{"formula": "Cd17Br32", "sg": "R-3, rhombohedral", "xc": "HSE06", "calculated minimum direct band gap [eV]": 0.37}
{"formula": "HgAs2", "sg": "P-3m1", "xc": "r2SCAN+rVV10", "bulk modulus B [GPa]": 27}
{"formula": "BaLa3Y2ScHfO12", "sg": "P1, triclinic", "xc": "r2SCAN", "shear modulus [GPa]": 73, "Young's modulus [GPa]": 190}
{"formula": "In3WO6", "sg": "R-3", "xc": "r2SCAN+U", "ρ [g/cm³]": 8.20, "decomposition energy (negative if stable) [meV per atom]": 101}
{"formula": "Zr2SiN4", "sg": "Cmce, orthorhombic", "xc": "r2SCAN", "ρ [g/cm³]": 5.20, "decomposition energy (negative if stable) [meV per atom]": 0, "atomization energy per atom [eV/atom]": 6.66}
{"formula": "NbCo2", "sg": "I4/mmm, tetragonal", "xc": "r2SCAN+D3", "maximum magnetic moment on an individual atom [μ_B]": 1.68, "spontaneous magnetization [T]": 0.00, "magnitude of the spin polarization at the Fermi level [%]": 0.00, "energy by which FM order is favored over the best competing order [meV per magnetic atom]": -7}
{"formula": "cinnabar (HgS)", "sg": "P3121", "xc": "r2SCAN+rVV10", "net magnetization [μB/atom]": 0.0}
{"formula": "Mn2NbAl", "sg": "Fm-3m, cubic", "xc": "PBEsol", "bulk modulus B [GPa]": 208}
{"formula": "La3ScS6", "sg": "Pmc21, orthorhombic", "case": "spin polarization neglected", "xc": "r2SCAN+rVV10", "cell volume per atom [Å³ per atom]": 23}
{"formula": "FeAuF6", "sg": "R32, rhombohedral", "xc": "r2SCAN+rVV10", "shear modulus [GPa]": 21, "Young's modulus [GPa]": 56}
{"formula": "Fe3Au", "sg": "Pm-3n", "xc": "r2SCAN", "maximum magnetic moment on an individual atom [μ_B]": 3.06, "spontaneous magnetization [T]": 1.91, "magnitude of the spin polarization at the Fermi level [%]": 33, "energy by which FM order is favored over the best competing order [meV per magnetic atom]": 203}
{"formula": "NiWSiO6", "sg": "P1, triclinic", "xc": "r2SCAN+U", "formation enthalpy [eV/atom]": -2.3}
{"formula": "Ni2Mo3O8 (10-10) surface", "sg": "P63mc, hexagonal", "xc": "r2SCAN", "work function Φ [eV]": 5.2}
{"formula": "molybdenum sesquioxide", "sg": "P4/mbm, tetragonal", "xc": "HSE06", "calculated band gap E_g [eV]": 0.0}
{"formula": "Ca9Nb7O24 (110) surface", "sg": "P-1, triclinic", "xc": "r2SCAN", "γ_surf [J/m^2]": 1.2}
{"formula": "magnesium cyanamide", "sg": "Cmcm, orthorhombic", "xc": "r2SCAN+rVV10", "calculated minimum direct band gap [eV]": 3.74}
{"formula": "BaHg3Sc2Os2O12", "sg": "Pn-3, cubic", "xc": "r2SCAN+rVV10", "ρ [g/cm³]": 9.40, "decomposition energy (negative if stable) [meV per atom]": 31, "atomization energy per atom [eV/atom]": 5.09}
{"formula": "ZnScGaZrN4", "sg": "R3m, rhombohedral", "xc": "diffusion Monte Carlo on cohesion (with LDA's fixed nodes)", "DMC cohesive energy [eV/atom]": 5.40}
{"formula": "Cu3HfO5", "sg": "C2/m, monoclinic", "xc": "r2SCAN", "calculated band gap E_g [eV]": 0.0}
{"formula": "Ta2MoC2", "sg": "R3m, rhombohedral", "xc": "r2SCAN", "formation enthalpy [eV/atom]": -0.5}
{"formula": "Mg5O3Se2", "sg": "P-42m, tetragonal", "xc": "r2SCAN+rVV10", "ρ [g/cm³]": 3.28, "atomization energy per atom [eV/atom]": 4.56}
{"formula": "platinum monoboride", "sg": "P63/mmc, hexagonal", "xc": "PBEsol", "bulk modulus B [GPa]": 284}
{"formula": "NaBaMnTaO6", "sg": "F-43m, cubic", "xc": "HSE06", "Young's modulus calculated with HSE06 [GPa]": 313, "shear modulus (HSE06) [GPa]": 127, "bulk modulus [GPa]": 196}
{"formula": "MgTe", "sg": "R-3m", "case": "(0001) surface", "xc": "r2SCAN+rVV10", "ionization potential [eV]": 5.4}
{"formula": "fergusonite lanthanum niobate", "sg": "C2/c, monoclinic", "xc": "r2SCAN", "calculated minimum direct band gap [eV]": 4.40, "measured": "band gap = 4.35 eV (monoclinic fergusonite, powder, UV-vis diffuse reflectance)"}
{"formula": "Ni2VAl", "sg": "Fm-3m, cubic", "xc": "r2SCAN", "formation enthalpy [eV/atom]": -0.4}
{"formula": "Sr3La2Sb4", "sg": "P21", "xc": "r2SCAN", "formation enthalpy [eV/atom]": -1.4}
{"formula": "Ti5Cu8Ga3", "sg": "Pm-3m, cubic", "xc": "PBEsol", "formation enthalpy [eV/atom]": -0.2}
{"formula": "Sc2Ir5SnB2", "sg": "P4/mbm", "xc": "r2SCAN", "cell volume per atom [Å³ per atom]": 14}
{"formula": "Sc2MoMn6", "sg": "I41/amd, tetragonal", "xc": "r2SCAN", "maximum magnetic moment on an individual atom [μ_B]": 3.35, "spontaneous magnetization [T]": 0.00, "magnitude of the spin polarization at the Fermi level [%]": 0.00}
{"formula": "IrWO5", "sg": "P21, monoclinic", "xc": "r2SCAN+rVV10", "cell volume per atom [Å³ per atom]": 11}
{"formula": "α-aluminum oxide (11-23) surface", "sg": "R-3c, rhombohedral", "xc": "r2SCAN+rVV10", "γ_surf [J/m^2]": 2.4, "measured": "Al2O3 (R-3c): mean surface energy = 1 J/m² (from equilibrium with liquid nickel, sessile drop)"}